Within GFN1-xTB (tight binding), Ga3PAs2 (I-4m2) (-1.2% biaxial strain in the (001) plane) is found to have a strain energy per atom of 1.976 meV per atom and an average in-plane stress (tensile positive) of -1.149 GPa.
NaK4NBr2 (R-3m, rhombohedral) was studied in MACE-MPA-0 (machine-learned potential) (remark: doubtful: it relaxed to a cell whose proportions differ from the given one's by over 8%), where its mean atomic volume equals 32 Å³ per atom.
Mg4Te7O (R3, rhombohedral) was studied in B1WC, where its theoretical VBM–CBM gap equals 1.2 eV.
Within SevenNet-l3i5 (machine-learned potential), Mg3Ir2PdIn3 (P-62m, hexagonal) (remark: without LO-TO splitting) is found to have a highest optical phonon frequency at Γ of 298 cm⁻¹.
Within HSE06 hybrid DFT, Cs3RbTe2 (P-4m2, tetragonal) is found to have a theoretical direct gap Eg,dir of 2.567 eV.
Within PET-OMat-S+D3(BJ) (machine-learned potential), LaScIn2N4 (C2/m, monoclinic) is found to have a lowest Γ-point phonon frequency excluding acoustic modes (imaginary reported as negative) of 91.47 cm⁻¹.
Within TASK, CrCdInF6 (P312, trigonal) is found to have a largest atomic spin magnetic moment of 3.021 Bohr magnetons.
Mg2Zn2Se3Te (Cm, monoclinic) was studied in r2SCAN meta-GGA, where its formation energy from the elements equals -0.9 eV/atom.
Within AM05, Sn2Mg2S3Se (Pmm2, orthorhombic) (remark: doubtful: the gap is so narrow that the bands may be inverted) is found to have a direction-averaged hole mass mh (harmonic mean) of 0.506 m_e.
Within DFT (PBEsol), tetragonal SrHfO3 (I4/mcm, tetragonal) (biaxial ε∥ = +3%, (100) plane) is found to have a theoretical VBM–CBM gap of 3.7 eV. Experiment gives unstrained SrHfO3 (cubic perovskite, Pm-3m) a band gap of 6.1 eV.
Within TM, Ta4Nb5 (P-3m1, trigonal) (remark: doubtful: it includes the strain energy of another functional's geometry) is found to have a formation energy from the elements of 0.0 eV/atom.
SnSi6C (P3m1, trigonal) (pressure: 5 GPa) was studied in GFN1-xTB (tight binding) (remark: without LO-TO splitting), where its highest optical phonon frequency at Γ equals 532 cm⁻¹.
RhAu (I4_1/amd, tetragonal) was studied in r2SCAN meta-GGA, where its theoretical VBM–CBM gap equals 0.0 eV.
Within DFT (PBEsol), Rb2AgInCl6 double perovskite (Fm-3m, cubic) is found to have a mean atomic volume of 27 Å³ per atom.
BaPb3S4 (Cmmm, orthorhombic) was studied in DFT (PBEsol), where its theoretical direct gap Eg,dir equals 0.747 eV.
Within DD-RSH-CAM, NaBaLaI6 (P3) is found to have a theoretical direct gap Eg,dir of 4.676 eV.
ZrTi2S2Se4 (P3m1, trigonal) was studied in optB86b-vdW, where its electronic density of states near the Fermi level (within about 0.2 eV) equals 0.223 states/eV per atom.
Bi2InTe3SeCl (Cm, monoclinic) was studied in DFT (PBEsol), where its mean atomic volume equals 30 Å³ per atom.
Ag2HgSnSe2S2 (C2, monoclinic) was studied in HSE06 hybrid DFT, where its theoretical VBM–CBM gap equals 0.7 eV.
Within MACE-MPA-0 (machine-learned potential), Sr2Bi3 (C2/m, monoclinic) is found to have a max. Γ phonon freq. (computed cell) of 112.3 cm⁻¹.
Ir4P4Te3S (R3, rhombohedral) (biaxial ε∥ = +1.5%, (0001) plane) was studied in r2SCAN+D3(BJ), where its strain energy per atom equals 7.379 meV per atom and its average in-plane stress (tensile positive) equals 4.372 GPa.
In4AlAs3Sb2 (R3m, rhombohedral) was studied in HSE06 hybrid DFT, where its theoretical VBM–CBM gap equals 0.0 eV.
Sr2P2O2S3 (C2/m) was studied in MACE-MPA-0+D3(BJ) (machine-learned potential), where its lowest Γ-point phonon frequency excluding acoustic modes (imaginary reported as negative) equals -240.2 cm⁻¹.
Within DFT (PBEsol), CoPt3Al4 (R3, rhombohedral) is found to have a formation energy from the elements of -0.9 eV/atom.
In2Al3AsBi4 (R3m, rhombohedral) (at the lattice parameters of In2Al3AsSb4) was studied in DFT (PBEsol) (remark: without LO-TO splitting), where its highest optical phonon frequency at Γ equals 319 cm⁻¹.
Zr2Ti2PbSn (I4mm, tetragonal) was studied in HSE06 hybrid DFT, where its electronic density of states near the Fermi level (within about 0.2 eV) equals 0.822 states/eV per atom.
Within vdW-DF2, Ca2In2S5 (P-3m1, trigonal) is found to have a formation energy from the elements of -1.5 eV/atom.
Within DFT (PBEsol), Sn5PbC4Ge2 (P1, triclinic) is found to have a polycrystalline P-wave velocity of 4.780 km s⁻¹, a polycrystalline transverse sound velocity of 2.745 km s⁻¹ and a Debye temperature from elastic constants of 335.0 K.
SO2 (P2_12_12_1, orthorhombic) (pressure: 4 GPa) was studied in r2SCAN+D3(BJ), where its mean atomic volume equals 14 Å³ per atom. In the lab, SO2 (Aea2) at ambient pressure shows a volume of 18.45 Å³/atom (143 K, diffraction).
Zn5S4Se (R3m, rhombohedral) was studied in r2SCAN meta-GGA, where its ρ_calc equals 4.396 g/cm³, its nearest-neighbor distance averaged over all atoms equals 2.342 Å, its a-axis length equals 3.849 Å, its lattice constant c equals 47.17 Å and its mean distance between the zinc site and the 4 closest atoms equals 2.358 Å.
ZnO (R3m, rhombohedral) was studied in r2SCAN meta-GGA, where its a-axis length equals 3.231 Å, its lattice constant c equals 39.17 Å, its ρ_calc equals 5.723 g/cm³ and its nearest-neighbor distance averaged over all atoms equals 1.971 Å. As measured, ZnO (zincite, P63mc) has a density of 5.67 g/cm³.
Within WC, Cu3Au-type Ni3Mn (at the lattice parameters of Ni3Pd) (remark: doubtful) is found to have a mean magnitude of the group velocity on the Fermi surface of 2.293 10⁵ m/s.